Calculated properties

| formula | symmetry | case | theory | remark | result | expt. |
|---|---|---|---|---|---|---|
| Cd2InVO6 | C2/m, No. 12 | +2% strain along the [001] axis, no transverse cell relaxation | MACE-MPA-0 (machine-learned potential) | - | energy relative to the unstrained cell 4.364 meV/atom; uniaxial stress, positive in tension 5.670 GPa | - |
| Ti2SnGeO8 | Cmm2, No. 35 | - | TPSS | doubtful: it includes the strain energy of another functional's geometry | formation energy -2.35 eV per atom | - |
| hexagonal La2O2S | - | +1.2% [0001] uniaxial strain | r²SCAN | - | calculated smallest direct gap 3.809 eV | - |
| MnCu2In | Fm-3m | - | PW91 | - | volume 14.9 Å³ per atom | volume = 14.80 Å³/atom (diffraction) |